First-principles data

- RbNi3C4O12 in #155: r2SCAN+U volume 10.6 Å³/atom
- Rb5Pa3Te8 in R-3m: r2SCAN+rVV10 volume 40.0 Å³/atom
- RbNa2BiF6 in R3: DFT-r2SCAN volume 16.3 Å³/atom
- Pd4NiMo in #10: DFT-r2SCAN volume 14.2 Å³/atom
- Ag3PtI2Br6 in C2/m: r2SCAN+rVV10 volume 27.7 Å³/atom
- C4H7KO6 in #9: r2SCAN+rVV10 volume 9.6 Å³/atom; vs lab value: volume = 9.98 Å³/atom (291 K, diffraction)
- IrCu2Li2O6 in #12: DFT-r2SCAN volume 10.3 Å³/atom
- InCoAs in #31: DFT-r2SCAN volume 19.0 Å³/atom
- TlTh2(PO4)3 in C2/c: DFT-r2SCAN volume 13.7 Å³/atom
- WCuLi4O6 in #5: DFT-r2SCAN volume 9.0 Å³/atom
- Al2Pt5Si in #55: DFT-r2SCAN volume 14.5 Å³/atom
- Al4Pt3PdBa2 in #115: DFT-r2SCAN volume 21.1 Å³/atom
- TaSnTe2 in #187: r2SCAN+rVV10 volume 28.1 Å³/atom
- Np3CaRb4O12 in #229: DFT-r2SCAN volume 16.0 Å³/atom
- BaLa2Cr2O7 in I4/mmm: r2SCAN+U volume 13.1 Å³/atom
- Ga7Ag2Pd2 in #12: DFT-r2SCAN volume 16.5 Å³/atom
- SnNbHf2 in #123: DFT-r2SCAN volume 20.7 Å³/atom
- Rh4Zr3Si4 in #71: DFT-r2SCAN volume 15.6 Å³/atom
- WNaCsS4 in #11: r2SCAN+rVV10 volume 28.7 Å³/atom
- AcNaOBr2 in #129: r2SCAN+rVV10 volume 24.9 Å³/atom
- Ni3P4O14 in #1: r2SCAN+U volume 11.4 Å³/atom
- YLiCl4 in #88: DFT-r2SCAN volume 22.5 Å³/atom
- Zr3Ni4Sb2As2 in I-42m: DFT-r2SCAN volume 18.8 Å³/atom
- Nb2PaKO8 in #164: DFT-r2SCAN volume 19.3 Å³/atom